Na₃Sr₃La₃O₂F₁₆ [P1, triclinic], distant dopant pair
functional: vdW-DF-cx
computed largest Eg near the Fermi energy: 4.588 eV
computed electronic gap between occupied and empty levels: 0.358 eV

HfS₃ [P2₁/m, monoclinic], Ga at the Hf position, substituted fraction x = 1/8
functional: HSE06+D3(BJ)
computed largest Eg near the Fermi energy: 0.816 eV
computed electronic gap between occupied and empty levels: 0.693 eV
total magnetic moment per cell: 1 μ_B
largest local magnetic moment (spin contribution): 0.161 μ_B
experiment: undoped HfS3 (monoclinic P2_1/m, P21/m): band gap 2.45 eV (single crystal, UV-VIS absorption)

WMo₂Se₆, 2D sheet
functional: DFT-PBEsol
computed largest Eg near the Fermi energy: 1.577 eV
computed electronic gap between occupied and empty levels: 1.577 eV

PtN2 [Pa-3], Te substituting for Pt, 1 in 8
functional: DFT-PBEsol
computed largest Eg near the Fermi energy: 0.589 eV
computed electronic gap between occupied and empty levels: 0.157 eV

MnNiCl₆ [P3̄1m, trigonal]
functional: r²SCAN+rVV10
computed largest Eg near the Fermi energy: 0.933 eV
computed electronic gap between occupied and empty levels: 0.933 eV

SrCaHgP₂ [Cmc2₁, orthorhombic], Ba at the Sr position, substituted fraction x = 1/6
functional: HISS
computed largest Eg near the Fermi energy: 1.442 eV
computed electronic gap between occupied and empty levels: 1.442 eV

SnSi₅ [P1, triclinic]
functional: TPSS
computed largest Eg near the Fermi energy: 0.209 eV
computed electronic gap between occupied and empty levels: 0.209 eV

Ag₂HgSnTe₄ [I4̄2m, tetragonal]
functional: N12-SX
computed largest Eg near the Fermi energy: 0.304 eV
computed electronic gap between occupied and empty levels: 0.304 eV

AuTlS₂ [P4/mbm, tetragonal], Ni at the Au position, substituted fraction x = 1/8
functional: hybrid DFT (HSE06)
computed largest Eg near the Fermi energy: 0.361 eV
computed electronic gap between occupied and empty levels: 0.000 eV

Cu2HgGeS2Se2 [C2]
functional: r²SCANh
computed largest Eg near the Fermi energy: 0.717 eV
computed electronic gap between occupied and empty levels: 0.717 eV

Bi₃AsS₆ [Cmc2₁, orthorhombic], Se at the S position (next to 1 As and 3 Bi), substituted fraction x = 1/24
functional: r²SCAN0
computed largest Eg near the Fermi energy: 2.817 eV
computed electronic gap between occupied and empty levels: 2.817 eV

Cd₃SSeTe [Cc, monoclinic]
functional: hybrid DFT (HSE06)
computed largest Eg near the Fermi energy: 1.550 eV
computed electronic gap between occupied and empty levels: 1.550 eV

Ga3P2As [P3m1], Si substituting for Ga (site 4 of 6), 1 in 18
functional: DFT (LDA)
computed largest Eg near the Fermi energy: 0.609 eV
computed electronic gap between occupied and empty levels: 0.000 eV

KLuO₂ [P6₃/mmc, hexagonal], neutral K interstitial, 32-site supercell
functional: SCAN+rVV10
computed largest Eg near the Fermi energy: 3.931 eV
computed electronic gap between occupied and empty levels: 0.000 eV

CaB₂S₄ [Cc, monoclinic], neutral B on the S site (site 2 of 4), 42-site supercell
functional: DFT-PBEsol
remark: doubtful
computed largest Eg near the Fermi energy: 1.248 eV

GaPSe4 [P-42c]
functional: DFT (LDA)
computed largest Eg near the Fermi energy: 1.421 eV
computed electronic gap between occupied and empty levels: 1.421 eV